Crystal; Symmetry; Case; lab value; Method; Remark; Result
rhombohedral WNbC (tungsten niobium carbide); R3m; on the lattice of WMoC; -; PW91; -; "density of states within about 0.2 eV of the Fermi level 0.575 states/eV per atom; mean Fermi velocity 5.480 10⁵ m/s"
tetragonal Ir-Pt-Ni-Al compound IrPtNiAl3; P4mm; -; -; SevenNet-l3i5 (machine-learned potential); -; "shear modulus (Hill average) 26.87 GPa; Young's modulus (Hill average) 76.96 GPa; elastic constant C11 202.5 GPa; elastic constant C12 181.6 GPa; elastic constant C13 183.2 GPa; elastic constant C33 195.4 GPa"
NaCl-type NaH; -; -; bulk modulus = 19.4 GPa (powder, high-pressure X-ray diffraction); PET-OMAD-S (machine-learned potential); -; bulk modulus 22 GPa
CdHgSeTe; R3m; -; -; PET-OMAD-S (machine-learned potential); -; lowest optical phonon at the zone centre (negative if imaginary) 18.22 cm⁻¹
TaCoCuAl; P4mm; -; -; MACE-MPA-0 (machine-learned potential); without LO-TO splitting; highest zone-center phonon frequency 313 cm-1
TiHfCN; P4/mmm; -; -; r2SCAN; -; elastic Debye temperature 682.0 K
cubic Ti-Ru-Ir-Al compound TiRuIrAl; F-43m; -; -; PET-OMAD-S (machine-learned potential); -; "longitudinal speed of sound in a polycrystal 5.901 km/s; transverse speed of sound in a polycrystal 3.352 km/s; elastic Debye temperature 463.2 K"
tetragonal GaAl3N4 (gallium aluminum nitride); P-4m2; +3% uniaxial strain along [001]; -; PBEsol; without LO-TO splitting; highest zone-center phonon frequency 818 cm-1
1T-NbTe2; P-3m1; -; NbTe2 (C2/m): volume = 26.20 Å³/atom (diffraction); PBE; doubtful: it relaxed to a cell whose proportions differ from the given one's by over 8%; volume 28.5 Å³/atom
tetragonal HfSiO4; I41/amd; at 6 GPa; -; WC; doubtful; hole mass (harmonic mean over directions) 2.148 m_e
zinc-blende BP; F-43m; -; formation enthalpy = -27.6 kcal/mol (cubic, 298 K); PET-OMat-S (machine-learned potential); -; formation energy -0.42 eV/atom
cubic K3Bi; -; -; -; PBEsol; -; bulk modulus 13 GPa
cubic NaSbF6; Fm-3m; at 1.5 GPa; -; r2SCAN; -; mean electron effective mass 0.87 m_e
WC-type TaN; -; -; TaN (phase not stated): formation enthalpy = -252 kJ/mol, or -1.31 eV/atom (298 K); PBEsol; -; formation energy -1.33 eV/atom
tetragonal Co-Pt-Ni-Al compound CoPtNiAl3; P4mm; -; -; PBEsol; -; formation energy -0.73 eV/atom
hexagonal Ir-Cu compound IrCu; P-6m2; -; -; PBE; -; lowest optical phonon at the zone centre (negative if imaginary) 91.06 cm⁻¹
α-NaAlO2; -; -; -; GW (G0W0@PBE); -; calculated smallest direct gap 7.654 eV
rock-salt NaBr; -; -; band gap = 7.5 eV (NaCl structure, approximate value); HSE06@PBE; -; calculated smallest direct gap 5.310 eV
3C-SiC; F-43m; at 3 GPa; SiC (zincblende, F-43m) at ambient pressure: electron mass = 0.31 m_e; GFN1-xTB (tight binding); -; mean electron effective mass 0.42 m_e
HgZnP; F-43m; -; -; PET-MAD-S 1.6 (machine-learned potential); doubtful: the cell is unstable against strain in DFT; "elastic constant C11 42.95 GPa; elastic constant C12 64.27 GPa; elastic constant C44 -68.13 GPa"
RuRh3; Pm-3m; -; -; optB86b-vdW; -; "density of states within about 0.4 eV of the Fermi level 1.275 states/eV per atom; energy of mixing from Rh and Ru in the Fm-3m structure 6.666 meV/atom"
zinc-blende AlP; F-43m; +0.8% uniaxial strain along [001]; -; PBEsol; -; mean electron effective mass 0.32 m_e
trigonal WMoGeSi; P3m1; -; -; r2SCAN; without LO-TO splitting; highest zone-center phonon frequency 424 cm-1
hexagonal CdS; -; -; hole mass = 0.8 m_e (300 K); PW91; -; hole mass (harmonic mean over directions) 0.341 m_e
cubic Mg2Si; -; -; smallest direct gap = 2.17 eV; r²SCAN+rVV10; -; calculated smallest direct gap 2.464 eV
SiSn; P-6m2; -2.4% biaxial strain in the (0001) plane, other dimensions held; -; LDA; doubtful: the gap is so narrow that the bands may be crossed or inverted; calculated smallest direct gap 0.400 eV
L12 Ni3Si; -; at 1.5 GPa; -; GFN1-xTB (tight binding); -; volume 12.3 Å³/atom
NiGa2; P-3m1; -; -; PBE; -; volume 14.8 Å³/atom
hcp Ru; P63/mmc; at 9 GPa; -; WC; -; "density of states within about 0.2 eV of the Fermi level 0.738 states/eV per atom; mean Fermi velocity 7.241 10⁵ m/s"
breithauptite (NiSb); P63/mmc; -; -; r2SCAN; -; "resistivity from phonons at 300 K (in the basal plane) 7.742 μΩ cm; resistivity from phonons at 300 K (along c) 10.05 μΩ cm; electron-phonon coupling constant λ 0.278; electrons' mean free path at 300 K 12.85 nm"
tetragonal Sr2MoWO8 (strontium molybdenum tungsten oxide); I-4; -; -; PBEsol; -; formation energy -2.68 eV/atom
ScInN2; P-4m2; +2% biaxial strain in the (001) plane; -; PBEsol; -; volume 14.9 Å³/atom